Calculations on L21 ZrCu2In (under 2 GPa pressure) with PET-OMAD-S (machine-learned potential) yield a volume of 15.7 Å³/atom. In the lab, ZrCu2In (Fm-3m) at ambient pressure shows a volume of 16.15 Å³/atom (diffraction).
With r2SCAN, we obtain for LuSbO4 [#88] a volume of 12.1 Å³/atom.